{"compound": "GeBi4Te7", "space_group": "P-3m1", "system": "+1% biaxial strain in the (0001) plane", "method": "DFT (LDA)", "remark": "doubtful: the gap is so narrow that the bands may be inverted", "directional harmonic mean hole mass ⟨1/mh*⟩⁻¹ [m_e]": 0.078}
{"compound": "ordered MoS1.5Se0.5", "space_group": "P2_1/m", "method": "PBE+D3(BJ)", "density ρ [g/cm3]": 5.674, "nearest-neighbor distance averaged over all atoms [Å]": 2.419, "lattice parameter a [Å]": 5.502, "length of lattice vector b [Å]": 3.179, "cell length c [Å]": 12.28, "conventional unit-cell parameter β [degrees]": 90.46}
{"compound": "Hf2Nb2CrN5", "space_group": "I4/mmm", "system": "-2.4% biaxial strain in the (001) plane", "method": "DFT (PBEsol)", "DOS near EF (about ±0.2 eV) [states/eV per atom]": 0.374, "spin polarisation near the Fermi level [%]": 14.40, "largest local spin magnetic moment μ_spin [μB]": 2.453, "ΔE vs. the undeformed cell [meV atom⁻¹]": 25.41, "average of the two in-plane principal stresses (tension taken as positive) [GPa]": -17.14}
{"compound": "ordered HgS0.25Se0.75", "space_group": "P3m1", "system": "+2.4% biaxial strain in the (0001) plane", "method": "Stillinger-Weber (force field)", "volume [Å³ per atom]": 28.1}
{"compound": "ordered GeSe0.5Te0.5", "space_group": "P4/mmm", "method": "DFT (PBEsol)", "remark": "without LO-TO splitting", "highest-frequency Γ mode without LO–TO splitting [cm^-1]": 102}
{"compound": "InGaAlSb3", "space_group": "P3m1", "system": "+0.75% uniaxial strain along [1-100]", "method": "DFT (PBE)", "ΔE vs. the undeformed cell [meV atom⁻¹]": 0.324, "axial stress under uniaxial loading (tensile positive) [GPa]": 0.465}
{"compound": "EuIn2Al2", "space_group": "Imm2", "method": "DFT (PBEsol)", "density ρ [g/cm3]": 6.109, "nearest-neighbor distance averaged over all atoms [Å]": 2.810, "lattice parameter a [Å]": 4.507, "length of lattice vector b [Å]": 4.566, "cell length c [Å]": 11.51, "mean Eu-site bond distance (CN = 16) [Å]": 3.562}
{"compound": "ScAlO3", "space_group": "R3", "system": "R3 order with 50% unlike pairs", "method": "DFT (PBE)", "volume [Å³ per atom]": 10.3, "observed": "ScAlO3 (Pnma): volume = 9.30 Å³/atom (diffraction)"}
{"compound": "RbCdNiF6", "space_group": "Imma", "method": "PBE+U", "volume [Å³ per atom]": 15.4}
{"compound": "Ga4Al2N3P3", "space_group": "Cm", "system": "-3% biaxial strain in the (100) plane", "method": "DFT (PBEsol)", "volume [Å³ per atom]": 14.7}
{"compound": "Al2SeS", "space_group": "P-6m2", "method": "revPBE+D3(BJ)", "volume [Å³ per atom]": 21.9}
{"compound": "BaCrSb2", "space_group": "I4/mmm", "system": "+1.6% uniaxial strain along [001]", "method": "DFT (PBEsol)", "volume [Å³ per atom]": 28.9}
{"compound": "SmV10Mo2", "space_group": "Immm", "method": "DFT (PBE)", "lattice parameter a [Å]": 5.117, "length of lattice vector b [Å]": 8.828, "cell length c [Å]": 8.902}
{"compound": "ZnGeN2", "space_group": "R3m", "method": "PET-OMAD-S (machine-learned potential)", "Hill-averaged shear modulus GH [GPa]": 77.89, "Hill-averaged Young's modulus [GPa]": 200.8, "elastic stiffness c11 [GPa]": 282.1, "elastic stiffness c12 [GPa]": 111.5, "elastic stiffness c13 [GPa]": 82.38, "elastic stiffness c33 [GPa]": 308.2}
{"compound": "ordered GaSb0.25As0.75", "space_group": "P-43m", "system": "on the lattice of In4SbAs3", "method": "DFT (PBEsol)", "longitudinal wave velocity of the polycrystalline aggregate [km/s]": 3.621, "aggregate shear-wave velocity VS [km/s]": 2.477, "ΘD (elastic) [K]": 259.8}
{"compound": "AlBAs2", "space_group": "R3m", "method": "PET-OMat-S (machine-learned potential)", "volume [Å³ per atom]": 18.7}
{"compound": "Hf2InC MAX phase", "space_group": "P63/mmc", "method": "DFT (PBEsol)", "lattice parameter a [Å]": 3.294, "cell length c [Å]": 14.70, "density ρ [g/cm3]": 11.64, "nearest-neighbor distance averaged over all atoms [Å]": 2.470, "observed": "a = 3.3, c = 14.73 Å (MAX phase), density = 11.57 g/cm³ (theoretical density from lattice parameters)"}
{"compound": "Zn4ZrSb2As2", "space_group": "P4/mmm", "system": "+3% biaxial strain in the (001) plane", "method": "PET-OMAD-S (machine-learned potential)", "ΔE vs. the undeformed cell [meV atom⁻¹]": 11.19, "average of the two in-plane principal stresses (tension taken as positive) [GPa]": 2.611}
{"compound": "half-Heusler ScPdSb", "space_group": "F-43m", "method": "DFT (LDA)", "directional harmonic mean hole mass ⟨1/mh*⟩⁻¹ [m_e]": 0.308}
{"compound": "Hf3Nb2N5", "space_group": "R-3m", "system": "at 3 GPa", "method": "DFT (PBE)", "DOS near EF (about ±0.2 eV) [states/eV per atom]": 0.305}
{"compound": "MnFe2Pt4Ni5", "space_group": "Pmm2", "method": "PET-OMat-S (machine-learned potential)", "remark": "without LO-TO splitting", "highest-frequency Γ mode without LO–TO splitting [cm^-1]": 262}
{"compound": "ilmenite-type CdTiO3", "method": "DFT (r2SCAN)", "lowest q = 0 optical phonon frequency ν_opt (minus sign if imaginary) [cm^-1]": 114.6, "mean electronic dielectric constant ε∞": 5.177, "n∞ (orientational average)": 2.275, "Δn (ne − no)": -0.164}
{"compound": "TaSi2C3", "space_group": "P3m1", "system": "+1.5% uniaxial strain along [0001]", "method": "DFT (PBEsol)", "mean ε_trans [%]": -0.262}
{"compound": "ScSbO4", "space_group": "I-4", "method": "SevenNet-l3i5 (machine-learned potential)", "remark": "without LO-TO splitting", "highest-frequency Γ mode without LO–TO splitting [cm^-1]": 855}
{"compound": "ordered Hf0.25Zr0.75O2", "space_group": "Pmm2", "system": "+2.4% biaxial strain in the (100) plane", "method": "DFT (r2SCAN)", "electron band mass [m_e]": 0.92}
{"compound": "InScO3", "space_group": "R3m", "system": "on the lattice of InAlO3", "method": "GW (G0W0@PBEsol)", "calculated Eg^dir [eV]": 4.769}
{"compound": "PtCoSi", "space_group": "F-43m", "method": "DFT (PBEsol)", "volume [Å³ per atom]": 14.2}
{"compound": "Mg5Zn3SSe7", "space_group": "R3m", "method": "PET-OMat-S (machine-learned potential)", "volume [Å³ per atom]": 25.2}
{"compound": "TaWCo6", "space_group": "P4/mmm", "system": "-3.6% biaxial strain in the (001) plane", "method": "DFT (r2SCAN)", "DOS near EF (about ±0.2 eV) [states/eV per atom]": 0.906}
{"compound": "LaCo3B4O12", "space_group": "R32", "method": "SevenNet-0 (machine-learned potential)", "Hill-averaged shear modulus GH [GPa]": 12.25, "Hill-averaged Young's modulus [GPa]": 35.17, "elastic stiffness c11 [GPa]": 139.5, "elastic stiffness c12 [GPa]": 132.4, "elastic stiffness c13 [GPa]": 53.54, "elastic stiffness c33 [GPa]": 109.0}
{"compound": "Li3Zn", "space_group": "Fm-3m", "method": "vdW-DF2", "DOS near EF (about ±0.2 eV) [states/eV per atom]": 0.451, "average Fermi velocity [10⁵ m/s]": 7.488, "Hill-averaged shear modulus GH [GPa]": 8.04, "Hill-averaged Young's modulus [GPa]": 21.74, "elastic stiffness c11 [GPa]": 27.65, "elastic stiffness c12 [GPa]": 22.80}
{"compound": "YScO3", "space_group": "P63/mmc", "method": "GW (G0W0@PBEsol)", "calculated Eg^dir [eV]": 5.393}